DFT results

When unstrained Ba2LaRuO6 (P-1) is measured, the ordered moment is 1.96 μB (powder, for Ru, neutron diffraction). At the mBJ level, rhombohedral Ba2LaRuO6 (R-3, #148) (+2% uniaxial strain parallel to [0001]) shows a maximum atom-resolved spin moment of 2.117 μB. At the r2SCAN+SOC level, rhombohedral YCuAl4Ge2 (R-3m, #166) shows a near-Fermi-level density of states (DOS, window half-width ≈ 0.2 eV) of 0.156 states/eV per atom. In the lab, unstrained YTaO4 (P2/c) shows a volume of 12.22 Å³/atom (diffraction). At the DFT (PBEsol) level, YTaO4 (Cmc21) (-3% uniaxial strain along [001]) shows an atomic volume of 13 Å³ per atom. According to DFT (r2SCAN), rhombohedral CuIn2Bi (R3m, #160) (under biaxial strain of +2.4% in the (0001) plane) has a (0001) out-of-plane strain of -2.655 %.